Simulation summary

With r2SCAN meta-GGA, we obtain for Sr₆ZrSe₈ (Fm3̄m, No. 225) a lowest ω_opt(Γ) (< 0 if imaginary) of 60.83 cm-1, a κ_l,avg (300 K) of 3.294 W/m-K and an orientation-averaged phonon thermal conductivity at room temperature for isotopically pure material of 3.349 W/m-K.
With GGA-PBEsol, we obtain for AgAlSiS₄ (I4̄, No. 82) a formation energy from the elements of -0.7 eV per atom.
Calculations on Ta₂MoCu₆Al₃ (Cmmm, No. 65) with r2SCAN meta-GGA yield a formation energy from the elements of -0.1 eV per atom.
With GGA-PBEsol, we obtain for NaBr3 (P-1) (remark: doubtful: it relaxed to a cell whose proportions differ from the given one's by over 8%) an atomic volume of 33 Å³/atom.
With PET-MAD-S 1.6 (machine-learned potential), we obtain for Ag₅InF₈ (C2/m, No. 12) a formation energy from the elements of -1.6 eV per atom.
With HSE06 hybrid DFT, we obtain for GeSi₅ (P3m1, No. 156) an atomic volume of 20 Å³/atom.
Calculations on ScAgSe2 (P-3m1) (at 1 GPa) with PBE0 yield a calculated band-gap energy of 1.9 eV.
Calculations on ScZrAl₄ (F4̄3m, No. 216) with GGA-PBEsol yield a DOS within ~0.2 eV of E_F of 0.399 states/eV per atom, a ħω_p (directional average) of 2.666 eV and a (ρλ)_avg over directions of 26.13 10⁻¹⁶ Ω m².
With r2SCAN+rVV10, we obtain for ZrTe (P-6m2) an atomic volume of 24 Å³/atom. In experiments on it, the volume is 23.63 Å³/atom (diffraction).
With SCAN+rVV10, we obtain for Au2B (Pnnm) an atomic volume of 15 Å³/atom.
Calculations on ZrRh₂Cu (Fm3̄m, No. 225) with r2SCAN+D3(BJ) yield an atomic volume of 15 Å³/atom.
With r2SCAN+SOC, we obtain for Y₃PdHg₂ (P3̄m1, No. 164) a calculated band-gap energy of 0.0 eV.
With GGA-PBEsol, we obtain for BaAgAuS2 (Cmme) a polycrystalline shear wave velocity of 1.668 km/s and a Debye temperature from elastic wave velocities of 198.7 K.
With WC, we obtain for 3C-SiC (ε_biax = +4.5% in the (111) plane) an atomic volume of 11 Å³/atom. In the lab, unstrained SiC (F-43m) shows a volume of 10.35 Å³/atom (diffraction).
With GGA-PBEsol, we obtain for Sc₃SnO (Pm3̄m, No. 221) a ħω_p (directional average) of 4.067 eV, a (ρλ)_avg over directions of 9.983 10⁻¹⁶ Ω m², a Poisson's ratio (Voigt–Reuss–Hill average) of 0.343, a polycrystalline longitudinal sound velocity of 5.514 km/s, a polycrystalline shear wave velocity of 2.694 km/s and a Debye temperature from elastic wave velocities of 350.7 K.
Calculations on Li₆YLuBi₄ (C2/m, No. 12) with GGA-PBEsol yield a lowest ω_opt(Γ) (< 0 if imaginary) of 40.41 cm-1.
With PET-OMat-S (machine-learned potential), we obtain for TaNb₂Mo₅ (I4/mmm, No. 139) (remark: without LO-TO splitting) a highest phonon wavenumber at q = 0 (without LO–TO splitting) of 248 cm-1.
With SOGGA, we obtain for Ba₂SrIn₂As₃P (Cm, No. 8) a formation energy from the elements of -0.8 eV per atom.
Calculations on InAl₂BN₄ (P4̄2m, No. 111) with HSE03 yield a calculated band-gap energy of 3.1 eV.
With HSE06 hybrid DFT, we obtain for HfFe₅ (F4̄3m, No. 216) an atomic volume of 14 Å³/atom.
With r2SCAN meta-GGA, we obtain for cubic CaGeO3 perovskite (Pm-3m) a relative permittivity ε_r (electronic contribution, averaged over directions) of 3.949, a directionally averaged long-wavelength refractive index of 1.987 and an optical birefringence (extraordinary minus ordinary) of 0.000.
Calculations on Ti₄GaGeN₂ (P6̄m2, No. 187) with PET-OMat-S (machine-learned potential) yield an atomic volume of 13 Å³/atom.
With r2SCAN meta-GGA, we obtain for Na₃SH (Pm3̄m, No. 221) a formation energy from the elements of -0.8 eV per atom.
With DFT-LDA, we obtain for ScZrRu2 (Fm-3m) an atomic volume of 16 Å³/atom.
Calculations on Li2TeI6 (R-3) with HSE06+D3 yield a lowest ω_opt(Γ) (< 0 if imaginary) of 47.08 cm-1.
With PET-MAD-S 1.6 (machine-learned potential), we obtain for RhAsSe (Pca2₁, No. 29) (remark: without LO-TO splitting) a highest phonon wavenumber at q = 0 (without LO–TO splitting) of 275 cm-1.
Calculations on WPtCu (I4mm, No. 107) with GGA-PBEsol yield a formation energy from the elements of -0.1 eV per atom.
With PBEsol+U, we obtain for BaMoAsO₆ (P312, No. 149) a highest spin magnetic moment among all atomic sites of 0.931 Bohr magnetons.
Calculations on Ba₂Mg₂P₂O (I4/mmm, No. 139) with HSE06 hybrid DFT yield an elastic stiffness coefficient c13 of 17.51 GPa, an elastic stiffness coefficient c33 of 58.33 GPa, an elastic stiffness coefficient c44 of 24.29 GPa, a Poisson's ratio (Voigt–Reuss–Hill average) of 0.194, a polycrystalline longitudinal sound velocity of 4.638 km/s and a polycrystalline shear wave velocity of 2.857 km/s.
With LAK, we obtain for RuIrGa₂ (Fm3̄m, No. 225) an atomic volume of 14 Å³/atom.
With HSE06 hybrid DFT, we obtain for RhNiCuGa (F4̄3m, No. 216) (remark: without LO-TO splitting) a highest phonon wavenumber at q = 0 (without LO–TO splitting) of 239 cm-1.
Calculations on coesite (SiO₂) (C2/c, No. 15) (ε_biax = +1.2% in the (100) plane) with r2SCAN meta-GGA (remark: without LO-TO splitting) yield a highest phonon wavenumber at q = 0 (without LO–TO splitting) of 1201 cm-1. When unstrained SiO2 (rutile (stishovite), P42/mnm) is measured, the highest zone-centre phonon is 967 cm⁻¹ (Raman scattering).